Calculated properties

| compound | symmetry | functional | mean atomic volume [Å³ per atom] | observed |
|---|---|---|---|---|
| sodium cadmium chloride Na2CdCl4 | Pbam | r2SCAN+rVV10 | 23 | - |
| intermetallic YPb3 | Pm-3m | PBE | 29 | volume 27.89 Å³/atom (diffraction) |
| thallium scandium selenide TlScSe2 | R-3m | r2SCAN+rVV10 | 26 | - |
| CdSeO4 | Pmn2_1 | r²SCAN | 14 | - |
| Sc2SnC | P63/mmc | r²SCAN | 18 | - |
| copper zinc fluoride CuZnF3 | R-3c | r²SCAN | 11 | - |
| intermetallic ThPt2 | I4/mmm | r²SCAN | 21 | - |
| PrRu2B2 | Fddd | r²SCAN | 15 | - |
| intermetallic SrAgBi | P4/nmm | r²SCAN | 30 | SrAgBi (P63/mmc): volume 29.10 Å³/atom (diffraction) |
| beta-BiTaO4 | - | r²SCAN | 14 | BiTaO4 (Pnna): volume 13.72 Å³/atom (diffraction) |
| MnBrCl | C2/m | r2SCAN+rVV10 | 25 | - |
| potassium thallium copper chloride KTlCuCl3 | Cmcm | rev-vdW-DF2 | 26 | - |